Computed values

CuNa2Br3 (P-3m1), cell parameters taken from Ag2CuBr3
functional: GGA-PBEsol
mean distance to the nearest neighbour: 2.738 Å
mean distance from the Na site to its 6 nearest neighbours: 2.851 Å

MgCd2F6 (P-3m1)
functional: GGA-PBEsol
formation energy: -2.56 eV/atom

CaHf2O5 (Cmcm), -0.75% biaxial strain in the (001) plane
functional: r²SCAN
remark: doubtful
hole mass (harmonic mean over directions): 1.732 m_e

CeSrO3 (P3m1)
functional: GGA-PBE
hole mass (harmonic mean over directions): 3.159 m_e

ordered Sn0.25Ge0.125Si0.625 (P-42m)
functional: r²SCAN
formation energy: 0.12 eV/atom

SnCd2MgO4 (Amm2), -1% strain applied along the [010] axis
functional: MACE-MPA-0+D3(BJ) (machine-learned potential)
remark: doubtful: it relaxed to a cell whose proportions differ from the given one's by over 8%
volume: 14.5 Å³/atom

Ni2ZnPb (Fm-3m)
functional: GGA-PBEsol
volume: 14.2 Å³/atom

Hf4CSb4 (I4/mmm)
functional: PBE+rVV10L
calculated band gap: 0.00 eV

Ba2ZrTiO6 (P4/mmm), -1% uniaxial strain along [110]
functional: MACE-MPA-0 (machine-learned potential)
volume: 14.2 Å³/atom

CdZnS2 (P3m1), +3% uniaxial strain along [11-20], other dimensions held
functional: GGA-PBE
mean distance to the nearest neighbour: 2.426 Å
shortest distance from Zn to its first shell of neighbours: 2.365 Å
longest distance from Zn to its first shell of neighbours: 2.464 Å

ZnNaCO3F (P-6m2), at 2 GPa
functional: LDA
remark: doubtful
hole mass (harmonic mean over directions): 2.465 m_e

AlB3N3Sb (Pmm2)
functional: PBE+D3(BJ)
volume: 18.1 Å³/atom

GeGa2Te4, freestanding sheet, cell parameters taken from GeSb2Te4
functional: GGA-PBEsol
density of states within about 0.2 eV of the Fermi level: 0.356 states/eV per atom

Al4PAs2Sb (Pmm2)
functional: PET-MAD-S 1.6 (machine-learned potential)
volume: 23.8 Å³/atom

Zn3S2Se (P3m1), (0001)-plane biaxial strain: +1.5%
functional: GLLB-SC
hole mass (harmonic mean over directions): 0.433 m_e

rutile GeO2 (P42/mnm), at 15 GPa
functional: r2SCAN+D3(BJ)-ATM
calculated band gap: 3.29 eV
experiment: GeO2 (rutile, P42/mnm) at ambient pressure: band gap 4.6 eV (single crystal, spectroscopic ellipsometry)

TiFe2O5 (Cmc2_1), +3% strain applied along the [100] axis
functional: rigid-ion Morse (force field)
volume: 11.1 Å³/atom
experiment: unstrained TiFe2O5 (C2/c): volume 10.43 Å³/atom (diffraction)

MoNbN2 (P-6m2)
functional: r²SCAN
density of states within about 0.2 eV of the Fermi level: 0.387 states/eV per atom

ordered CuGa1.5Al1.5 (P-4m2), cell parameters taken from Ag2Ga3Al3
functional: WC
calculated band gap: 0.00 eV

MoNbCN (C2)
functional: SevenNet-0 (machine-learned potential)
volume: 11.0 Å³/atom

NdOBr (Cmme), +1.5% strain applied along the [100] axis
functional: GGA-PBEsol
largest spin moment on one atom: 2.832 μB
energy relative to the unstrained cell: 1.441 meV/atom
uniaxial stress, positive in tension: 1.513 GPa

NbRu (R-3m)
functional: GGA-PBEsol
formation energy: 0.07 eV/atom

ordered W0.25Mo0.75Se2 (Pmm2)
functional: LDA
remark: doubtful: it includes the strain energy of another functional's geometry
formation energy: -0.69 eV/atom

BaAlBO3F2 (P-62c)
functional: r²SCAN
mean electron effective mass: 0.46 m_e

NiSBr, sheet, +3% uniaxial strain along a shortest lattice vector
functional: LDA
work function: 5.57 eV

Ru4WNbTa2 (P4mm), at 8 GPa
functional: BLYP
density of states within about 0.2 eV of the Fermi level: 0.936 states/eV per atom

WTi (Pm-3m)
functional: SevenNet-0 (machine-learned potential)
remark: without LO-TO splitting
highest zone-center phonon frequency: 162 cm-1

rutile VO2 (P4_2/mnm)
functional: GGA-PBE
density of states within about 0.2 eV of the Fermi level: 0.514 states/eV per atom
spin polarisation near the Fermi level: 96.52 %
largest spin moment on one atom: 1.051 μB

ordered Ga0.5Al0.5N (P3m1), (0001)-plane biaxial strain: -2%
functional: PBEsol+D3(BJ)
remark: doubtful: it includes the strain energy of another functional's geometry
energy relative to the unstrained cell: 27.82 meV/atom

Al2Pb (P-3m1)
functional: GGA-PBEsol
density of states within about 0.2 eV of the Fermi level: 0.475 states/eV per atom
mean Fermi velocity: 12.08 10⁵ m/s

Ni3Co3Mn2 (P-4m2)
functional: GGA-PBE
density of states within about 0.2 eV of the Fermi level: 1.347 states/eV per atom
spin polarisation near the Fermi level: 20.53 %
largest spin moment on one atom: 2.611 μB

LiBO2 (P21/c), -0.5% biaxial strain in the (001) plane
functional: PET-MAD-S 1.6 (machine-learned potential)
energy relative to the unstrained cell: 0.252 meV/atom
mean in-plane stress, positive in tension: -0.858 GPa